## TaMoNiAl (F-43m), +0.75% uniaxial strain along [001]
DFT (r2SCAN) results
calculated density: 10.22 g/cc
mean nearest-neighbour (NN) spacing: 2.675 Å
shortest Mo–neighbor distance in the first coordination shell: 2.675 Å
first-shell Mo bond distance (max.): 2.675 Å
mean transverse strain ε_trans: -0.233 %

## Ta2Zn (Fmmm)
DFT-PBEsol results
mean atomic volume: 16.5 A^3/atom

## Ag3ScGa2Se6 (I-4)
DFT (r2SCAN) results
directionally averaged hole effective mass (harmonic mean): 1.932 mₑ

## CdHfPd2 (Fm-3m)
hybrid DFT (HSE06) results
ΔH_f: -0.72 eV per atom

## LiNbO3-type zinc metatitanate (R3c), [0001] axis strained uniaxially by +3.6%
PET-OMAD-S (machine-learned potential) results
mean atomic volume: 10.4 A^3/atom

## Mg2Zn4Se5S (P1)
vdW-DF results
remark: doubtful: it includes the strain energy of another functional's geometry
ΔH_f: -0.97 eV per atom

## rhombohedral Se (R-3), at 1.5 GPa
DD-r2SCANH results
computed minimum direct band gap: 2.096 eV
observed: Se (P3221) at ambient pressure: smallest direct gap 1.95 eV (at an unstated temperature)

## In3GaP3Sb (Cm), [010] axis strained uniaxially by -1.5%
DFT (r2SCAN) results
a: 13.95 Å
cell parameter along the b axis: 4.137 Å
unit-cell parameter c: 7.358 Å
calculated density: 4.985 g/cc
mean nearest-neighbour (NN) spacing: 2.508 Å
shortest P–neighbor distance in the first coordination shell: 2.387 Å

## Ga3B3As4P2 (P3m1)
DFT (LDA) results
remark: doubtful: the gap is so narrow that the bands may be inverted
average electron effective mass: 0.27 mₑ

## Na2SnCl4I2 (I4/mmm)
PBEsol+D3(BJ) results
computed minimum direct band gap: 1.330 eV

## ferroelectric orthorhombic zirconium dioxide
r2SCAN0 results
computed band gap: 6.68 eV
observed: ZrO2 (phase not stated): band gap 5.68 eV

## CePt4In (F-43m), +2% equibiaxial strain in (001)
hybrid DFT (HSE06) results
DOS near E_F (about ±0.2 eV): 0.553 states/eV per atom
energy relative to the unstrained structure: 10.31 meV per atom
avg. in-plane stress (+ = tension): 4.282 GPa